Simulation summary

Si3N4, (0001) film, about 7 Å thick, with P for the outermost N
functional: HSE06@PBE
ionization energy: 6.71 eV

orthorhombic GeS (space group Pnma), sheet, 2 layers
functional: DFT-LDA
ionization energy: 5.12 eV
observed: GeS (orthorhombic layered, Pnma): ionisation energy 5.74 eV (XPS)

Cd3ZnSe2Te2 (space group Cm, No. 8), (010) facet, 4.4 Å film
functional: rSCAN
ionization energy: 5.89 eV

SnGeN2 (space group Ima2, No. 46), (010) facet, 3.8 Å film
functional: GGA-PBEsol
ionization energy: 5.01 eV